Computed values

## tetragonal Ga2Zr3 [P4/mbm], (100) surface, 14.5 Å thick film
PBE results
work function φ: 3.22 eV

## trigonal As2CaCd2 [P-3m1], (11-20) surface, 6.7 Å thick film
PBE results
ionization potential (IP): 4.39 eV

## tetragonal PbPd2Y2 [P4/mbm]
vdW-DF-cx results
mean atomic volume: 22.0 Å³/atom
experiment: volume 21.95 Å³/atom (diffraction)

## Ta2Nb2AsP3 [Cm], neutral Ta vacancy (next to 6 P), 24-atom cell, from the pure elements
r2SCAN results
formation energy: 4.32 eV

## Cd2Zn2S3Se [Pm], neutral S vacancy (site 1 of 3), 32-atom cell, from the pure elements
r2SCAN results
formation energy: 2.36 eV

## tetragonal CdMg2O4Zn [P4mm], Ga_Zn defect, 1 out of 4
PBE results
unit cell dimension a: 3.070 Å
c lattice constant: 9.663 Å
average distance from the impurity site to the 5 nearest atoms: 2.035 Å
change in cell volume per atom: 3.159 %

## rhombohedral Al2C3NbTi4 [R3m], B_C defect (site 1 of 3), 1 out of 12
SevenNet-l3i5 (machine-learned potential) results
energy of substitution: 0.68 eV

## demicheleite-(Cl) (bismuth sulfochloride), v_Bi^0 defect, simulation box of 24 atoms
LDA results
remark: doubtful
total magnetic moment per cell: 0.000 Bohr magnetons
largest atomic spin magnetic moment: 0.000 Bohr magnetons